Simulation summary

crystal  space group  case  experiment  theory  remark  result
B₂AsBi  R3m, No. 160  -  -  PET-MAD-S 1.6 (machine-learned potential)  -  shear modulus (VRH average) 82.99 GPa; Hill-averaged Young's modulus 195.7 GPa; elastic modulus C11 218.3 GPa; elastic modulus C12 47.34 GPa; elastic modulus C13 32.77 GPa; elastic modulus C33 251.9 GPa
Ba₂AuP  R3m, No. 160  -  -  WC  -  lowest optical phonon frequency at Γ (imaginary shown as negative) 63.27 cm⁻¹
BeZn2Se2Te  P3m1  -  -  DFT-PBEsol  -  elastic modulus C13 35.02 GPa; elastic modulus C33 124.3 GPa; elastic modulus C44 28.26 GPa; Hill-averaged Poisson ratio 0.282; longitudinal wave velocity of the polycrystalline aggregate 4.500 km/s; transverse sound velocity vt of the polycrystalline aggregate 2.479 km/s
Cd₄SSe₃  P3m1, No. 156  -  -  r²SCAN+rVV10  -  elastic modulus C33 85.99 GPa; elastic modulus C44 12.27 GPa; Hill-averaged Poisson ratio 0.381; longitudinal wave velocity of the polycrystalline aggregate 3.722 km/s; transverse sound velocity vt of the polycrystalline aggregate 1.630 km/s; ΘD (elastic) 181.1 K
Ba3Ni2O6  I4/mmm  -  -  HLE17  -  electronic DOS in a window of about ±0.4 eV centered on the Fermi energy 0.576 states/eV per atom; spin polarization around the Fermi energy 24.43 %; max. atomic spin moment ms 0.952 μ_B
GaAl₇P₂As₆  Pm, No. 6  +1% biaxial strain in the (100) plane  -  GLLB-SC  -  reciprocal of the direction-averaged inverse hole effective mass 0.331 m_0
YbOCl  R-3m, No. 166  -1% uniaxial strain along [11-20]  -  HSE06+D3  4f levels left out  calculated E_gap 6.07 eV
CuAlTe2  I-42d  +0.8% uniaxial strain along [100]  unstrained CuAlTe2 (chalcopyrite, I-42d): band gap 2.06 eV (300 K)  HSE12s  -  calculated E_gap 2.33 eV
MnAg3Se4  I-42m  spins alternating (110) planes  -  DFT-PBEsol  -  max. atomic spin moment ms 2.113 μ_B; ΔE vs. FM start 56.20 meV per Mn atom
Fe2Cr3O12  P21/c  on the lattice of Fe2Se3O12  -  HISS  -  max. atomic spin moment ms 4.221 μ_B
BeZnSeTe  Pmm2  -1% biaxial strain in the (010) plane  -  MACE-MPA-0 (machine-learned potential)  -  volume per atom 22.9 Å³ per atom
NiZn2O4  Imma  -2.25% biaxial strain in the (010) plane  -  DFT (r2SCAN)  -  length of lattice vector a 5.630 Å; lattice parameter b 5.909 Å; lattice constant c 8.326 Å; theoretical density 6.077 g/cm3; mean distance to the closest neighbouring atom 1.901 Å; shortest Ni–neighbor distance in the first coordination shell 1.852 Å
Sb2Te3  R-3c  -2% uniaxial strain along [1-100]  -  hybrid DFT (HSE06)  -  calculated minimum direct band gap 1.115 eV; strain energy Es -33.40 meV/atom; uniaxial stress σ (positive in tension) 0.408 GPa
Na₆AsPS₈  Pm, No. 6  +1% uniaxial strain along [001]  -  r²SCAN+rVV10  doubtful  reciprocal of the direction-averaged inverse hole effective mass 4.839 m_0
K₂MnS₂  Ibam, No. 72  +1.5% uniaxial strain along [100]  unstrained K2MnS2 (Ibam): volume 27.06 Å³/atom (diffraction)  DFT-PBEsol  -  volume per atom 26.3 Å³ per atom
Zr₂InSe₄  P2/m, No. 10  -  -  DFT (r2SCAN)  -  length of lattice vector a 6.544 Å; lattice parameter b 3.769 Å; lattice constant c 8.123 Å; theoretical density 5.085 g/cm3; mean distance to the closest neighbouring atom 2.779 Å; lattice angle β of the conventional cell 91.90 deg
UCo₂Ni₂In  Pm, No. 6  -  -  hybrid DFT (HSE06)  doubtful: it includes the strain energy of another functional's geometry  ΔEf 0.10 eV atom⁻¹
Au₂WS₄  I-42m, No. 121  -  -  DFT (LDA)  -  elastic modulus C13 24.28 GPa; elastic modulus C33 38.26 GPa; elastic modulus C44 21.66 GPa; Hill-averaged Poisson ratio 0.251
BaAl2Hf2O8  P-3  on the lattice of BaAl2Ti2O8  -  LDA+U  -  conduction-band effective mass 0.47 m_0
YIrAl  P-62m, No. 189  -  -  DFT (r2SCAN)  -  electronic DOS in a window of about ±0.2 eV centered on the Fermi energy 0.677 states/eV per atom
Sc₂GeTe  P3m1, No. 156  P3m1 order with 38% unlike pairs  -  BEEF-vdW  -  electronic DOS in a window of about ±0.4 eV centered on the Fermi energy 0.430 states/eV per atom
Nb₃MoN₄  P-6m2, No. 187  +1% biaxial strain in the (0001) plane  -  CHGNet 0.3.0 (machine-learned potential)  -  strain energy Es 1.386 meV/atom; average of the two in-plane principal stresses (tension taken as positive) 2.179 GPa
OsCl2F6  R-3  -  -  rev-vdW-DF2  -  volume per atom 17.4 Å³ per atom
Ca2AsI  P3m1  -  -  DFT (LDA)  -  conduction-band effective mass 0.67 m_0